According to r²SCAN, monoclinic FeSiB in #12 has a theoretical band gap of 0.00 eV.
At the HSE level, triclinic La<sub>7</sub>Ta<sub>8</sub>VO<sub>8</sub>N<sub>16</sub> in #1 shows a theoretical band gap of 2.07 eV.
According to HSE, orthorhombic Ba<sub>2</sub>Ta<sub>2</sub>O<sub>7</sub> in #63 has a theoretical band gap of 4.42 eV.
According to r2SCAN+rVV10, CaNd2Te4 in I-42d (remark: 4f levels left out) has a theoretical band gap of 1.38 eV.
According to r²SCAN, FeWN2 in P63/mmc has a theoretical band gap of 0.00 eV.
According to HSE, MgAgSb in F-43m has a theoretical band gap of 0.00 eV. In the lab, MgAgSb (I-4c2) shows a band gap of 0.16 eV (estimate from experiment).
According to HSE, tetragonal Pd<sub>8</sub>In<sub>2</sub>S in #123 has a theoretical band gap of 0.00 eV.
At the r2SCANh level, Cu4Al4(SO4)7(SeO4) in Cm shows a theoretical band gap of 3.45 eV.
According to DD-RSH-CAM with spin-orbit coupling, Bi2SiO5 in Cmc21 has a theoretical band gap of 4.67 eV.
According to HSE, Ca<sub>2</sub>Ga<sub>2</sub>GeO<sub>7</sub> melilite has a theoretical band gap of 4.88 eV.
According to r²SCAN, tetragonal Sr<sub>8</sub>MgMn<sub>3</sub>Ge<sub>8</sub>O<sub>4</sub>S<sub>24</sub> in #82 has a theoretical band gap of 2.39 eV.
At the DD-r2SCANH level, tetragonal LiAlTiO<sub>4</sub> in #95 shows a theoretical band gap of 5.88 eV.
At the r2SCAN+rVV10 level, triclinic Hg<sub>7</sub>Cd<sub>8</sub>OsTe<sub>8</sub>S<sub>8</sub> in #1 shows a theoretical band gap of 0.19 eV.
According to HSE, monoclinic Ca<sub>2</sub>Mg<sub>2</sub>P<sub>3</sub> in #12 has a theoretical band gap of 1.18 eV.
At the HSE level, hexagonal Al<sub>4</sub>SiC<sub>4</sub> in #185 shows a theoretical band gap of 2.20 eV. When Al4SiC4 (hexagonal wurtzite-type Al4SiC4, P63mc) is measured, the band gap is 2.5 eV (phase modulated spectroscopic ellipsometry).
According to r²SCAN, Sn3Se4 in R-3m has a theoretical band gap of 0.00 eV.
At the r2SCAN+rVV10 level, Rb2CO3 in P21/c shows a theoretical band gap of 4.29 eV.
According to r2SCANh, tetragonal Ag<sub>2</sub>BeSnTe<sub>4</sub> in #121 has a theoretical band gap of 0.39 eV.
At the HSE level, tetragonal ordered In<sub>0.75</sub>Al<sub>0.25</sub>As in #121 shows a theoretical band gap of 1.02 eV.
According to GGA-PBEsol, cubic Sc<sub>31</sub>CrAg<sub>32</sub> in #229 has a theoretical band gap of 0.00 eV.
At the r2SCAN+rVV10 level, TaW in Cmmm shows a theoretical band gap of 0.00 eV.
At the r²SCAN level, orthorhombic La<sub>5</sub>In<sub>2</sub> in #72 shows a theoretical band gap of 0.00 eV.
At the HSE level, Cu2Al2Se3S in C2 shows a theoretical band gap of 2.46 eV.
At the r²SCAN level, cubic Au<sub>5</sub>Hg<sub>8</sub> in #217 shows a theoretical band gap of 0.00 eV.
According to QSGW, triclinic In<sub>2</sub>O(PO<sub>4</sub>) in #2 has a theoretical band gap of 4.73 eV.
According to GGA-PBEsol, tetragonal YFe<sub>2</sub>Si<sub>2</sub> in #139 has a theoretical band gap of 0.00 eV.
According to r2SCANh, monoclinic Mg<sub>12</sub>CdZn<sub>23</sub>O<sub>36</sub> in #8 has a theoretical band gap of 2.81 eV.
According to HSEsol, triclinic SrCaYBiO<sub>6</sub> in #2 has a theoretical band gap of 4.12 eV.
According to HSE, monoclinic Sr<sub>2</sub>Y<sub>2</sub>O<sub>5</sub> in #12 has a theoretical band gap of 4.83 eV.
According to r²SCAN, rhombohedral ordered Zr<sub>1.5</sub>Ti<sub>0.5</sub>C in #160 has a theoretical band gap of 0.00 eV.
At the HSE level, monoclinic Ca<sub>2</sub>Mn<sub>3</sub>O<sub>8</sub> in #12 shows a theoretical band gap of 3.49 eV.
According to HSE06+D3, ZnPd7Se16O40 in P-1 has a theoretical band gap of 3.06 eV.